DFT results

PW91 run on alpha-Mg3Sb2 finished: min. optical phonon freq. at Γ (imag. as negative) = 69.85 1/cm
GFN1-xTB (tight binding) run on ordered Ge0.25Si0.75 [R3m, #160] finished: volume per atom = 22.5 Å^3/atom
GFN1-xTB (tight binding) run on ordered W0.5Mo0.5S2, 2D sheet (remark: without LO-TO splitting) finished: highest Γ-point phonon frequency = 433 1/cm
PBEsol run on GeSi2O6 [C222, #21] finished: electron effective mass = 0.58 m0
r2SCAN run on V2Ta2CN3 [C2/m, #12], same cell size and shape as Ta2Nb2CN3 finished: near-Fermi-level density of states (DOS, window half-width ≈ 0.2 eV) = 0.467 states/eV per atom
PBEsol run on hcp Ni [P63/mmc], -1.6% uniaxial strain along [1-100] finished: net spin moment = 0.64 μB per atom [measured: unstrained Ni (fcc, Fm-3m): saturation moment per atom = 0.606 μB (0 K)]
PBE run on NiCrAs [P-62m, #189], applied [11-20]–[1-100] shear of +4.5% finished: net spin moment = 0.93 μB per atom [measured: unstrained NiCrAs (P-62m): saturation moment per atom = 0.3713 μB (powder, 4.2 K, SQUID magnetometry)]
LDA run on zincblende CrSe finished: near-Fermi-level density of states (DOS, window half-width ≈ 0.2 eV) = 0.702 states/eV per atom, ⟨vF⟩ = 4.143 10⁵ m/s, spin polarization P close to the Fermi level = 100 %, highest spin moment of any atom = 4.128 μ_B [measured: CrSe (P63/mmc): ordered moment = 2.9 μB (powder, for Cr, in the basal plane, neutron diffraction)]
PBE+D3 run on Sn2PbSi [Pmm2], +1.5% uniaxial strain along [010] finished: near-Fermi-level density of states (DOS, window half-width ≈ 0.2 eV) = 0.093 states/eV per atom
LAK run on HfSi3C3Sn [P3m1, #156] (remark: doubtful: it includes the strain energy of another functional's geometry) finished: ΔHf = 0.24 eV/atom
rSCAN run on rocksalt AgCl, uniaxial [110] strain of -1.5% finished: electron effective mass = 0.28 m0 [measured: unstrained AgCl (Fm-3m): electron mass = 0.43 m_e]
PBEsol run on V2Sn3O8, 2D sheet, strained +3.6% along both in-plane axes finished: electron effective mass = 1.47 m0
PBE run on Zn2Cu3 [R-3m, #166], (0001) biaxial strain, ε = +3% finished: strain along the (0001) plane normal = -2.823 %
PET-OMat-S (machine-learned potential) run on VTi2WO8 [C2/m, #12], (010) biaxial strain, ε = +0.5% finished: energy difference ΔE with respect to the unstrained lattice = 0.542 meV atom⁻¹, mean biaxial stress (tension positive) = 1.463 GPa
LAK run on NiZr6Te2 [P-62m, #189], biaxially strained by +3.6% in the (0001) plane, cell otherwise fixed finished: near-Fermi-level density of states (DOS, window half-width ≈ 0.2 eV) = 0.583 states/eV per atom
PBE run on ordered Zr0.5Ti0.5O2 [I-4m2, #119], (001) biaxial strain, ε = +1.6% finished: calculated bandgap = 2.08 eV [measured: unstrained Zr0.5Ti0.5O2 (alloy, Pbcn): band gap = 3.65 eV (diffuse reflectance at room temperature)]
PBEsol run on YScH6O6 [P-6] finished: theoretical density = 3.562 g/cc, average nearest-neighbor distance = 1.169 Å, cell parameter a = 6.188 Å, lattice parameter c = 3.317 Å, average of the 6 shortest interatomic distances from the Sc site = 2.250 Å
r²SCAN+rVV10 run on MoW2TaTe8 [Pmm2, #25] finished: ΔHf = -0.21 eV/atom
RPBE run on GeTiO3 [Pm-3m, #221] (remark: doubtful) finished: electron effective mass = 0.28 m0
HSE06@PBE run on ordered WS1.25Se0.75 [P3m1, #156], (0001) biaxial strain, ε = -3% finished: calculated bandgap = 1.18 eV
PBEsol run on CrNdO3 [Pm-3m, #221] finished: net spin moment = 0.00 μB per atom
r²SCAN+rVV10 run on GaB2N3 [C2/m, #12] finished: average of the 3 shortest interatomic distances from the Ga site = 1.790 Å
PBE+D3 run on rocksalt LaAs [Fm-3m, #225] finished: ΔHf = -1.59 eV/atom [measured: formation enthalpy = -73 kcal/mol, or -1.58 eV/atom (NaCl structure)]
PBE run on TiMo [Cmmm], -2.4% uniaxial strain along [010] finished: volume per atom = 15.9 Å^3/atom